We ran r²SCAN on monoclinic AuAg$_3$Li$_4$S$_4$ (space group C2/m) and found that its total (electronic + ionic) dielectric constant is 8.4.

We ran optB88-vdW on trigonal Mg$_7$SrO$_8$ (space group P3m1) and found that its electron band mass is 0.33 m₀.

We ran PET-OMat-S (machine-learned potential) on tetragonal Al$_3$Co$_4$Ge (space group P4/mmm) and found that its C$_{44}$ is 100.4 GPa, its Poisson's ratio (Voigt–Reuss–Hill average) is 0.314, its longitudinal sound velocity v$_l$ (polycrystalline) is 6.195 km s⁻¹, its S-wave velocity of the polycrystalline material is 3.225 km s⁻¹ and its Debye temperature from elastic wave velocities is 472.2 K.

We ran TPSSh on monoclinic Nb$_2$NaKO$_6$ (space group Pm) and found that its calculated minimum direct energy gap is 3.285 eV.

Experiment gives MoIr3 (P63/mmc) a volume of 14.29 Å³/atom (diffraction). When MoIr3 (space group P63/mmc) is calculated with r²SCAN, the cell volume per atom is 14.4 Å³ per atom.

When rhombohedral Mn$_2$SrBa$_2$O$_8$ (space group R-3m) is calculated with r²SCAN+rVV10, the enthalpy of formation is -2.61 eV per atom.

We ran GGA-PBEsol on tetragonal HfCa$_2$Se$_4$ (space group I4/mmm) (remark: without LO-TO splitting) and found that its ω$_{max}$(Γ) is 268 1/cm.

When orthorhombic HfCdO$_3$ (space group Cmcm) is calculated with r²SCAN+D3(BJ), the enthalpy of formation is -2.70 eV per atom.

When Mo3PtS7Te (space group P3m1) is calculated with rVV10, the enthalpy of formation is -0.55 eV per atom.

When orthorhombic In$_3$CuLa$_4$ (space group Pmm2) ([010] axis strained uniaxially by -1%) is calculated with r²SCAN, the longest La bond length in the first coordination shell is 3.980 angstrom and the avg. transverse strain ε$_T$ is 0.367 %.

When trigonal AlGa$_2$PAs$_2$ (space group P3m1) is calculated with GFN1-xTB (tight binding), the bulk modulus K is 60 GPa.

We ran GGA-PBEsol on tetragonal Al$_4$N$_2$PAs (space group I-4) and found that its cell volume per atom is 15.0 Å³ per atom.

We ran rVV10 on trigonal Zr$_3$SeTe$_5$ (space group P3m1) (+1.6% equibiaxial strain in (0001)) and found that its wavenumber of the lowest-lying optical phonon at the Brillouin zone centre (negative if imaginary) is 20.40 1/cm.

We ran HSE on Mg4S3O5 (space group R3) and found that its calculated E$_g$ is 3.61 eV.

We ran HSE on trigonal GaInSc$_2$O$_6$ (space group P-3m1) (remark: without LO-TO splitting) and found that its ω$_{max}$(Γ) is 666 1/cm.

We ran LDA on monoclinic GaInSSe (space group C2/m) and found that its calculated minimum direct energy gap is 1.291 eV.